DFT results

| Compound | Space group | Functional | Result | expt. |
|---|---|---|---|---|
| Hf3Ge2B4 | P-3m1 | GGA-PBE | total magnetic moment per atom 0.00 Bohr magnetons per atom | - |
| pyrochlore-type WO3 | - | r²SCAN | average volume per atom 16.8 A^3/atom | WO3 (P21/c): volume 13.22 Å³/atom (diffraction) |
| Ni2SiAs | P21/m | r²SCAN | formation energy from the elements -0.34 eV atom⁻¹ | - |
| Li2PoBr6 | P-31m | HSE | theoretical lowest direct bandgap 3.48 eV | - |
| SbTe4SI3 | P21/m | HSE | theoretical VBM–CBM gap 1.29 eV | - |
| NiMnSb2O6 | P21/c | GGA-PBE | total magnetic moment per atom 0.00 Bohr magnetons per atom | - |
| Dion–Jacobson layered perovskite CsLaTa2O7 | - | r2SCANh | average volume per atom 15.7 A^3/atom | - |
| Cs2Be2PtSe4 | C2/m | r²SCAN | total magnetic moment per atom 0.00 Bohr magnetons per atom | - |
| G-phase Nb6Co16Ge7 | - | r²SCAN | total magnetic moment per atom 0.00 Bohr magnetons per atom | - |
| Y2Co15Ni2 | R-3m | r²SCAN | largest local moment 1.91 μB; μ_0M_s 1.29 T; magnitude of the spin polarisation P at the Fermi energy 65 % | - |
| Mn6B2H | I4/mcm | r²SCAN | D_calc 6.31 g/cm3; E_coh 3.91 eV atom⁻¹; density of states at the Fermi level 0.623 per eV per atom | - |
| CsVO3 | Pbcm | r²SCAN | D_calc 3.97 g/cm3; decomposition energy ΔE_d (compound minus competing phases) -32 meV atom⁻¹; E_coh 5.33 eV atom⁻¹ | - |